crystal & symmetry & system & theory & result & measured \\
\hline
trigonal Na3LiTi2O6 & #151 & - & HSE06 & calculated smallest direct gap 5.07 eV; theoretical density 3.58 g/cm³; energy above the convex hull of competing phases 11 meV per atom & - \\
tetragonal CuInGeSe4 & #82 & - & HSE06 & calculated smallest direct gap 1.62 eV & - \\
KHgAs & Cmcm & - & HSE06 & calculated smallest direct gap 1.49 eV & KHgAs (P63/mmc): band gap 0.14 eV (single crystal, thermal activation fit of resistivity) \\
monoclinic trisulfur dibromide (S3Br2) & #13 & - & HSE06 & calculated smallest direct gap 2.20 eV & - \\
triclinic RbAlSi2Te6 & #1 & - & HSE06 & calculated smallest direct gap 2.35 eV & - \\
tetragonal NaCaSb & #129 & - & r²SCAN+rVV10 & calculated smallest direct gap 1.48 eV & - \\
orthorhombic Li3AgTe4 & #62 & - & HSE06 & calculated smallest direct gap 1.73 eV & - \\
orthorhombic CsNbWO6 & #46 & spin polarisation off & r2SCAN & calculated smallest direct gap 3.63 eV & - \\